Computed values

crystal; symmetry; system; functional; remark; result; experiment
tetragonal NbRuAl2; P4/mmm; -; r²SCAN; -; density of electronic states g(E) within roughly 0.4 eV on either side of the Fermi level 0.547 states/eV per atom; -
hexagonal TiMo3C2N2; P-6m2; neutral Mo monovacancy (next to 3 C and 3 N), 32-atom supercell, referenced to the pure elements; GGA-PBEsol; -; defect formation enthalpy ΔHf 3.23 eV; -
hexagonal Sc3PtGa5; P-62m; -; r²SCAN+SOC; doubtful: it includes the strain energy of another functional's geometry; formation energy per atom -0.88 eV atom⁻¹; -
Hf2SnS6; -; neutral S monovacancy in a sheet, calculated in a cell of 36 atoms; HISS; doubtful; IP 7.00 eV; -
Fe12Ir2AlSn; P2/m; -; GGA-PBEsol; -; "polycrystalline Poisson's ratio ν (Hill average) 0.331; longitudinal wave velocity of the polycrystalline aggregate 5.443 km/s; polycrystalline transverse sound velocity 2.739 km/s; θD from the mean sound velocity 397.3 K"; -
tetragonal NbW8; I4/mmm; (100) facet, 14.3 Å thick layer; HSE; -; vacuum work function 4.34 eV; -
monoclinic Ga3Al5N7As; Cm; Zn-for-Ga substitution (site 1 of 3), 1 in every 6 substituted; optB88-vdW; -; density of electronic states g(E) within roughly 0.4 eV on either side of the Fermi level 0.026 states/eV per atom; -
monoclinic Mg2ZnS3; Cc; In-for-Mg substitution (site 2 of 2), 1 in every 12 substituted; r²SCAN+D4; -; "net μ_spin per cell 1 μ_B; maximum atom-resolved spin moment 0.247 μ_B"; -
LiAuP2; C2/m; Zn substituting for Au, 1 in 12; DFT-LDA; doubtful: it includes the strain energy of another functional's geometry; ΔE_sub 0.49 eV; -
MoSSe; Pmma; -; HSEsol; -; calculated lowest direct band-gap energy E_dir 1.809 eV; -
Pb3O4; P42/mbc; Nb substituting for Pb (6-fold site), 1 in 12; r²SCAN; doubtful; calculated widest gap in the density of states around EF 0.492 eV; undoped Pb3O4 (P42/mbc): band gap 2.1 eV (powder, optical)
Hf3Ti4N7; R-3m; C substituting for N (site 1 of 4), 4.76% C; r²SCAN; -; density of electronic states g(E) within roughly 0.4 eV on either side of the Fermi level 0.352 states/eV per atom; -
cubic TiPdZn2; F-43m; (110) facet, 10.8 Å thick layer; HSE; doubtful: it includes the strain energy of another functional's geometry; surface energy 1.59 J/m^2; -
orthorhombic ordered Ga0.2Al0.8As0.2Sb0.8; Imm2; (100) facet, 8.6 Å thick layer; HSEsol; -; calculated band-gap energy 1.36 eV; -
rhombohedral GeSi11; R3; neutral Si monovacancy (site 3 of 7), supercell of 48 atoms, under silicon-rich conditions; mBEEF; doubtful: it includes the strain energy of another functional's geometry; defect formation enthalpy ΔHf 4.39 eV; -
tetragonal MoCo2Pt; I-4m2; (100) facet, 7.3 Å thick layer; r²SCAN; -; vacuum work function 4.73 eV; -
tetragonal ordered TiTa2.5Nb0.5; I4/mmm; neutral Ta-on-Nb antisite, 32-atom supercell, referenced to the pure elements; r²SCAN+SOC; doubtful: it includes the strain energy of another functional's geometry; defect formation enthalpy ΔHf 0.01 eV; -
chalcopyrite CdGeAs2; I-42d; -; PET-MAD-S 1.6 (machine-learned potential); -; bulk modulus B0 61 GPa; bulk modulus 69.7 GPa
tetragonal Hf4TaN4; I4/m; (101) facet, 11.4 Å thick layer; HSE; -; calculated band-gap energy 0.00 eV; -
tetragonal InAl8; I4/mmm; -; SevenNet-0 (machine-learned potential); -; minimum optical phonon frequency ω_min at the Γ point (imaginary modes negative) 55.03 cm-1; -
hexagonal YRh4Ga6; P-6m2; -; optPBE-vdW; -; density of electronic states g(E) within roughly 0.4 eV on either side of the Fermi level 0.406 states/eV per atom; -
Mo6CuPt; Pm-3; -; GAM; -; "isotropic shear modulus μ (Hill approximation) 118.7 GPa; E_Hill 305.6 GPa; maximum zone-centre phonon frequency ω_max of the modelled cell 269.1 cm-1; excess enthalpy over a mechanical mixture of Pm-3n Mo3Pt and Pm-3n Mo3Cu -9.349 meV atom⁻¹; polycrystalline Poisson's ratio ν (Hill average) 0.287; longitudinal wave velocity of the polycrystalline aggregate 5.918 km/s"; -
monoclinic Y6CuSe3S2; C2/m; (010) facet, 17.8 Å thick layer; HISS; -; calculated band-gap energy 0.00 eV; -
Pd3Cu; -; (0001) film, about 9 Å thick; HSE; -; density of electronic states g(E) within roughly 0.2 eV on either side of the Fermi level 0.623 states/eV per atom; -